Computed values

- MgAl₂H₈ (space group P3̄m1): PBE+D3(BJ) volume 12.0 Å³/atom
- wurtzite ZnO: DFT (PBEsol) volume 11.8 Å³/atom [observed: volume = 11.90 Å³/atom (293 K, diffraction)]
- NiCuAl (space group F4̄3m): EAM (force field) volume 15.6 Å³/atom
- CdPb₂Cl₆ (space group P3̄1m): PET-OMat-S (machine-learned potential) volume 30.1 Å³/atom
- CaPbTi₂O₆ (space group Pmm2): MACE-MPA-0 (machine-learned potential) (remark: doubtful: it relaxed to a cell whose proportions differ from the given one's by over 8%) volume 13.8 Å³/atom
- NbW2SiGe5 (space group Cm): PET-OMat-S (machine-learned potential) volume 15.5 Å³/atom
- GaAlPSb (space group R3m): PET-MAD-S 1.6 (machine-learned potential) volume 24.8 Å³/atom
- Zn₃SeTe₂ (space group P3m1): Stillinger-Weber (force field) volume 26.5 Å³/atom